Calculated properties

At the r²SCAN-L level, B2 CoAl (Pm-3m) shows a site-resolved spin magnetic moment of Co of 0.00 μ_B. According to vdW-DF-cx, tetragonal EuIrGe$_{3}$ (#107) has a heat of formation of -0.7 eV per atom. According to optB88-vdW, ilmenite NiTiO$_{3}$ (remark: without LO-TO splitting) has a highest Γ-point phonon frequency of 655 cm-1. Experimentally, it has a highest zone-centre phonon of 705 cm⁻¹ (powder, Raman spectroscopy). According to PBE0, orthorhombic K$_{2}$SO$_{4}$ (#62) has a cell volume per atom of 16 Å3/atom. Experiment gives it a volume of 15.52 Å³/atom (296 K, diffraction). According to r²SCANh, orthorhombic BaGd$_{2}$ZnO$_{5}$ (#62) has a heat of formation of -3.1 eV per atom. At the optB88-vdW level, alpha-CuSCN shows a lattice parameter a of 6.632 angstrom, a b-axis lattice constant of 11.052 angstrom and a lattice parameter c of 7.179 angstrom. Measurements on it find a = 6.662, b = 10.994, c = 7.224 Å (diffraction, on the paper's own axes). According to r²SCAN+D3, CsCl-type TlCl (remark: D3 may have made this false) has a lattice parameter a of 3.810 angstrom. Experimentally, TlCl (Pm-3m) has a = 3.83 Å (CsCl type, 298 K). According to HSE06+D3, Cr$_{2}$GeC MAX phase has a shear modulus of a randomly oriented polycrystal of 105 GPa, an isotropic modulus of elasticity E of 250 GPa, an isotropic Poisson's ratio of 0.195, an elastic modulus C$_{11}$ of 286 GPa, an elastic modulus C$_{12}$ of 105 GPa and an elastic modulus C$_{13}$ of 55.1 GPa. In experiments on it, the shear modulus is 80 GPa (211 MAX phase), the Young's modulus is 208 GPa (211 MAX phase) and the Poisson's ratio is 0.29 (ultrasound). At the r²SCAN+D4 level, NaVSi2O6 (C2/c) shows a cell volume per atom of 11 Å3/atom. When it is measured, the volume is 10.70 Å³/atom (diffraction). According to r²SCAN, chalcopyrite AgInS2 (I-42d) has a heat of formation of -0.6 eV per atom. According to HSE06, monoclinic BaAl$_{4}$Se$_{7}$ (#7) has a calculated minimum direct energy gap of 3.47 eV. At the r²SCAN+rVV10 level, A15 V$_{3}$Ir shows a lattice parameter a of 4.745 angstrom. In the lab, it shows a = 4.788 Å (A15). According to r²SCAN+rVV10, corrected for spin-orbit coupling, FeSi-type OsSi (P213) has a heat of formation of -0.3 eV per atom. When it is measured, the formation enthalpy is -65.2 kJ/mol (298 K). At the HSE06 level, rock-salt BaO shows a heat of formation of -2.6 eV per atom. In experiments on it, the formation enthalpy is -558.2 kJ/mol (298 K). According to PBE+D3, zircon-type YbVO$_{4}$ (remark: the same as without the splitting, since it is a metal in PBE+D3) has a frequency of the highest optical mode at Γ with LO–TO splitting of 883 cm-1. According to HSE06, orthorhombic CePt (#63) has a site-resolved spin magnetic moment of Ce of 1.01 μ_B. At the LDA level, FeB-type HfSi shows a cell volume per atom of 16 Å3/atom. Experiment gives it a volume of 16.97 Å³/atom (diffraction). According to HSE06, pyrite-type RhSe$_{2}$ has a cell volume per atom of 18 Å3/atom. When it is measured, the volume is 17.84 Å³/atom (diffraction). At the r²SCAN with independent particles and HSE06's gap, where absorption reaches 1 per μm level, Cu3PS4 (Pmn21) (on the r2SCAN structure) (remark: by direct transitions alone, 0.17 eV above the indirect gap) shows a calculated optical energy gap of 2.41 eV. At the GGA-PBEsol level, perovskite BaSnO$_{3}$ shows a shear modulus of a randomly oriented polycrystal of 96.7 GPa, an isotropic modulus of elasticity E of 239 GPa, an isotropic Poisson's ratio of 0.236, an elastic modulus C$_{11}$ of 284 GPa, an elastic modulus C$_{12}$ of 84.7 GPa and an elastic modulus C$_{13}$ of 84.7 GPa. In the lab, BaSnO3 (Pm-3m) shows a shear modulus of 99.9 GPa (ceramic, 298 K, 95% dense), a Young's modulus of 244 GPa (cubic, ceramic) and a Poisson's ratio of 0.221 (polycrystal, 95% dense, ultrasonic pulse-echo). According to DD-r²SCANH with spin-orbit coupling, CsTa3O6(SeO3)2 (P-3m1) (on the r2SCAN structure) has a calculated minimum direct energy gap of 5.28 eV. At the CAM-B3LYP level, rhombohedral LiBaB$_{9}$O$_{15}$ (#167) (on the r2SCAN structure) shows a calculated minimum direct energy gap of 10.45 eV. At the PBE+D3 level, K3Mo10O30 (C2/m) shows a cell volume per atom of 14 Å3/atom. As measured, it has a volume of 14.08 Å³/atom (diffraction). At the r²SCAN0 level, chalcopyrite LiInTe$_{2}$ shows a calculated energy band gap of 3.2 eV. Experimentally, it has a band gap of 1.46 eV (chalcopyrite). At the RPBE level, cubic ScNi (#221) shows a heat of formation of -0.5 eV per atom. Experimentally, it has a formation enthalpy of -89.3 kJ/mol, or -0.463 eV per atom (give or take 0.024, by direct synthesis calorimetry). According to SCAN, matlockite-type PbBrF has a heat of formation of -1.8 eV per atom. According to r²SCAN, monoclinic K$_{2}$Si$_{2}$O$_{5}$ (#9) has a heat of formation of -2.7 eV per atom. When it is measured, the formation enthalpy is -2508.7 kJ/mol, or -2.889 eV/atom (monoclinic, 298 K). At the AM05 level, tetragonal Be$_{4}$B (#129) shows a lattice parameter a of 3.336 angstrom and a lattice parameter c of 7.002 angstrom. In the lab, it shows a = 3.38, c = 7.06 Å (295 K). At the MS2 level, cubic Bi$_{12}$SiO$_{20}$ (#197) shows a calculated energy band gap of 2.5 eV. In the lab, it shows a band gap of 3.25 eV (sillenite, single crystal). According to HSE06+D3, Si-wadeite (K$_{2}$Si$_{4}$O$_{9}$) has a heat of formation of -2.8 eV per atom. Experimentally, K2Si4O9 (triclinic, P-1) has a formation enthalpy of -4315.8 kJ/mol, or -2.982 eV/atom (298 K). At the HSE06+D3 level, filled skutterudite CeFe4P12 shows a net spin moment of 0.0 μB per atom. According to BEEF-vdW, fcc Pd has a lattice parameter a of 3.987 angstrom. Measurements on it find a = 3.89 Å (fcc, 298 K).